HISS run on 2H-NbSe2 [P63/mmc], +2% uniaxial strain along [11-20] finished: calculated bandgap energy = 0.00 eV [measured: unstrained NbSe2 (2H, P63/mmc): band gap 0 eV (a metal, no gap)]
DFT (r2SCAN) run on NbCr₆Ge₆ [P6/mmm, hexagonal] finished: mass per unit volume = 7.934 g/cm3, average nearest-neighbor distance = 2.531 Å, a-axis length = 4.967 Å, c-axis length = 8.235 Å, average of the 20 shortest interatomic distances from the Nb site = 3.069 Å
DFT (r2SCAN) run on Zr8Fe3Pt [C222] finished: longest Zr bond length in the first coordination shell = 2.831 Å
CAM-B3LYP run on CB4Cl6O [R3m], +1.5% shear strain between [11-20] and [0001] finished: calculated bandgap energy = 8.54 eV
DFT (r2SCAN) run on MoFe7 [P-6m2] (remark: doubtful: it relaxed to a cell whose proportions differ from the given one's by over 8%) finished: enthalpy of formation = 0.28 eV/atom
hybrid DFT (HSE06) run on Mg₂AgF₅ [Cmcm, orthorhombic] finished: volume per atom = 12.7 Å3/atom
PET-OMAD-S (machine-learned potential) run on Sc₅GaP₆ [P4/mmm, tetragonal] finished: polycrystalline shear modulus in the Voigt-Reuss-Hill approximation = 46.76 GPa, VRH-averaged elastic modulus E = 120.5 GPa, elastic stiffness coefficient c11 = 172.2 GPa, elastic stiffness coefficient c12 = 91.07 GPa, elastic stiffness coefficient c13 = 35.73 GPa, elastic stiffness coefficient c33 = 189.6 GPa
DFT (r2SCAN) run on Cr5W2 [I4/mmm] finished: volume per atom = 12.7 Å3/atom
DFT (r2SCAN) run on TiAgGe₂ [P4/nmm, tetragonal], cell parameters taken from HfAgGe₂ finished: DOS near E_F (about ±0.2 eV) = 0.513 states/eV per atom, polycrystalline shear modulus in the Voigt-Reuss-Hill approximation = 43.29 GPa, VRH-averaged elastic modulus E = 110.4 GPa, elastic stiffness coefficient c11 = 136.5 GPa, elastic stiffness coefficient c12 = 79.14 GPa, elastic stiffness coefficient c13 = 51.42 GPa
DFT (PBEsol) run on ordered Cd₀.₆Zn₀.₄Se [I4̄m2, tetragonal] finished: polycrystalline shear modulus in the Voigt-Reuss-Hill approximation = 19.28 GPa, VRH-averaged elastic modulus E = 51.96 GPa, elastic stiffness coefficient c11 = 87.36 GPa, elastic stiffness coefficient c12 = 32.46 GPa, elastic stiffness coefficient c13 = 49.49 GPa
r²SCAN+D3(BJ) run on Ti3PtS8 [R-3m] finished: enthalpy of formation = -1.25 eV/atom
DFT (PBEsol) run on CsTaCl₃ [P6₃/mmc, hexagonal] finished: enthalpy of formation = -1.31 eV/atom
hybrid DFT (HSE06) run on copper aluminum diselenide (CuAlSe₂) [Pmn2₁, orthorhombic] (remark: doubtful) finished: calculated minimum direct band gap = 0.959 eV [measured: CuAlSe2 (I-42d): band gap 2.5 eV (optical absorption and thermoreflectance)]
DFT (PBEsol) run on SrLaFeSnO₆ [Pc, monoclinic] (remark: not the ground state) finished: CBM effective mass = 1.64 m0
PET-MAD-S 1.6 (machine-learned potential) run on barium dititanate (BaTi₂O₅) [Pnma, orthorhombic], [010] axis strained uniaxially by +0.8% finished: strain energy E_s = 0.406 meV atom⁻¹, applied uniaxial stress (σ > 0 for tension) = 1.164 GPa
DFT (r2SCAN) run on In₂Sc₃AlN₆ [Pm, monoclinic] finished: volume per atom = 11.4 Å3/atom
DFT (r2SCAN) run on SrPtPb [P63/mmc] finished: enthalpy of formation = -0.71 eV/atom
PET-OMat-S (machine-learned potential) run on thorium diselenide (ThSe₂) [P4/nmm, tetragonal] finished: enthalpy of formation = -1.63 eV/atom
DFT (r2SCAN) run on BaCoC₂O₆ [R3̄m, rhombohedral], ↑↓↑↓ spin stacking of (0001) planes finished: volume per atom = 12.2 Å3/atom
rev-vdW-DF2 run on V₂Sn₃S₆Se₄ [P3m1, trigonal] finished: degree of spin polarisation around E_F = 67.70 %, highest spin moment of any atom = 1.196 Bohr magnetons
WC run on CaGeTe₂ [Fd3̄m, cubic] finished: calculated minimum direct band gap = 1.729 eV
vdW-DF2 run on Au₉Zn₂Cu [Cmmm, orthorhombic] finished: DOS near E_F (about ±0.4 eV) = 0.291 states/eV per atom
DFT (r2SCAN) run on CsRbIrCl₄Br₂ [I4̄m2, tetragonal], +2.4% equibiaxial strain in (001) finished: calculated bandgap energy = 0.00 eV
WC run on In3Al2PSb4 [C2], -3% biaxial strain in the (001) plane (remark: doubtful) finished: CBM effective mass = 0.05 m0